Simulation summary

| compound | space group | case | method | mean atomic volume [Å^3/atom] | observed |
|---|---|---|---|---|---|
| Al31SiO48 | R3 | - | r2SCAN | 8.6 | - |
| Nb3N2 | P6_322 | - | r2SCAN+rVV10 | 12.3 | - |
| Cd2In3Sn3O12 | I2_12_12_1 | - | r2SCAN | 13.3 | - |
| WC-type TaC | P-6m2 | - | r2SCAN | 11.6 | TaC (Fm-3m): volume 11.04 Å³/atom (diffraction) |
| B2 TiCo | Pm-3m | - | r2SCAN | 13.3 | - |
| Pt4InSn | Pmc2_1 | - | r2SCAN | 16.9 | - |
| LiBaN | P6_3/mmc | - | r2SCAN | 17.0 | - |
| Sc2Bi | P4/nmm | - | r2SCAN+rVV10 | 24.2 | - |
| HgTh6Te5 | P4/mmm | no spin | r2SCAN+rVV10 | 28.3 | - |
| ZrTi3Fe4Sb4 | P-43m | - | r2SCAN | 18.4 | - |
| Sc3MgO | P6_3/mmc | - | r2SCAN | 18.2 | - |
| Mn3Ni4Al | Im-3m | - | r2SCAN | 12.3 | - |
| NbW9 | R-3m | - | r2SCAN | 16.1 | - |
| Hf4Mo2GaC5 | P6_3/mmc | - | r2SCAN | 12.7 | - |
| W2Mn3Ge | P6_3/mmc | - | r2SCAN | 13.3 | - |
| Y3MgNi2Rh3 | I4mm | - | r2SCAN | 18.1 | - |